Simulation summary

Within DFT-r2SCAN, BaAgN in C2/c (ε_[010] = +1.2%, uniaxial) is found to have a cell parameter a of 15.22 Å, a b-axis length of 5.895 Å, a c-axis lattice parameter of 9.465 Å, a D_calc of 6.277 g/cm^3, a ⟨d_NN⟩ of 2.326 Å and a minimum first-shell distance around Ba of 2.762 Å.
elemental selenium (Se) in R-3 (pressure: 1.5 GPa) was studied in LC-ωPBE, where its computed bandgap equals 6.88 eV. In experiments on Se (rhombohedral (Se6 rings), R-3) at ambient pressure, the band gap is 1.9 eV.
LuFeZn4 in F-43m was studied in revTPSS, where its computed bandgap equals 0.00 eV.
Within r2SCAN+rVV10, C19Cr2Fe3O19Sb2 in P-1 (-1% uniaxial strain along [010]) is found to have a distance from C to its farthest first-shell neighbor of 1.150 Å and a mean transverse strain ε_trans of 0.122 %.
Within mBJ, H4MnO2Cl2 in C2/m (+3% uniaxial strain along [001]) (remark: not the ground state; doubtful: the differences between the cells may be largely numerical noise or rounding) is found to have an effective mass of electrons of 2.86 m_0.
Within SCAN, ordered Ga0.625Al0.375Te0.125Se0.875 in P3m1 (biaxially strained by -2.25% in the (0001) plane) (remark: doubtful) is found to have an effective mass of electrons of 0.61 m_0.
Pb6STe5 in C2/m (biaxially strained by +2% in the (010) plane) was studied in GFN1-xTB (tight binding), where its cell volume per atom equals 29.4 A^3/atom.
W4ReMo3Sn4 in Amm2 (biaxially strained by +1.5% in the (100) plane) was studied in DFT-PBEsol, where its electronic DOS in a window of about ±0.4 eV centered on the Fermi energy equals 0.438 states/eV per atom, its E(ε) − E(0) equals 8.078 meV atom⁻¹ and its average in-plane stress (σ_xx + σ_yy)/2 (tensile > 0) equals 4.351 GPa.
Within PET-OMAD-S (machine-learned potential), TiRuAl in Amm2 (-1.5% uniaxial strain along [001]) is found to have an E(ε) − E(0) of 2.160 meV atom⁻¹ and a longitudinal stress in uniaxial tension (+) or compression (−) of -3.074 GPa.
Within DFT-r2SCAN, trimolybdenum heptaantimonide (Mo3Sb7) in Im-3m (ε_[001] = -1%, uniaxial) is found to have a D_calc of 8.536 g/cm^3, a ⟨d_NN⟩ of 2.807 Å, a minimum first-shell distance around Mo of 2.793 Å, a distance from Mo to its farthest first-shell neighbor of 3.059 Å and a mean transverse strain ε_trans of 0.327 %.
ordered Cd0.25Hg0.75Te in Pmn21 (-2.25% (001) biaxial strain, out-of-plane dimension fixed) was studied in Stillinger-Weber (force field), where its E(ε) − E(0) equals 10.78 meV atom⁻¹ and its average in-plane stress (σ_xx + σ_yy)/2 (tensile > 0) equals -2.364 GPa.
CdCu7S5Se3 in P3m1 was studied in SevenNet-0 (machine-learned potential), where its formation energy equals -0.20 eV per atom.
Within DFT-HSE06, NaFe2BiO6 in R3 (spins ferromagnetic) is found to have a computed bandgap of 0.42 eV.
tungsten(IV) selenide (WSe2) in P-6m2 (under +1.8% shear between [11-20] and [1-100]) was studied in DFT-HSE06, where its computed bandgap equals 1.61 eV. In experiments on unstrained WSe2 (P63/mmc), the band gap is 1.25 eV (an indirect gap, at an unstated temperature).
C10H10Cl2CdN6O2 in P-1 was studied in HSE06+D3, where its cell parameter a equals 3.755 Å, its b-axis length equals 6.482 Å, its c-axis lattice parameter equals 14.21 Å, its D_calc equals 2.115 g/cm^3, its ⟨d_NN⟩ equals 1.278 Å and its minimum first-shell distance around H equals 1.008 Å.
C13H10N4Te5 in C2 was studied in r2SCAN+D3(BJ) (remark: doubtful), where its effective mass of electrons equals 3.86 m_0.
Within PET-MAD-S 1.6 (machine-learned potential), Cs2RbZn12As9 in Cmmm is found to have a bulk modulus K of 38 GPa.
C10Br8 in P21/c was studied in r2SCAN+D3(BJ)-ATM, where its reciprocal of the direction-averaged inverse hole effective mass equals 1.824 m_0.
Within TM, ScTiNi4Al2 in P-6m2 is found to have a formation energy of -0.52 eV per atom.
Lu3O in P63/mcm was studied in DFT-PBEsol, where its cell volume per atom equals 20.7 A^3/atom.
Within DFT-PBEsol, KBaP in F-43m (biaxially strained by -2.4% in the (110) plane) is found to have an E(ε) − E(0) of 6.346 meV atom⁻¹ and an average in-plane stress (σ_xx + σ_yy)/2 (tensile > 0) of -1.125 GPa.
ordered PbSe0.25S0.25Te0.5 in I-4 was studied in DFT-r2SCAN, where its D_calc equals 5.810 g/cm^3, its ⟨d_NN⟩ equals 2.944 Å, its cell parameter a equals 6.981 Å, its c-axis lattice parameter equals 14.01 Å and its ⟨d_NN⟩ (Pb site, 4-fold coordination) equals 3.032 Å.
Ba5SnS6 in C2/m was studied in DFT-HSE06, where its formation energy equals -1.95 eV per atom.
Within DFT-r2SCAN, TiWO5 in Amm2 is found to have an electronic DOS in a window of about ±0.2 eV centered on the Fermi energy of 0.081 states/eV per atom.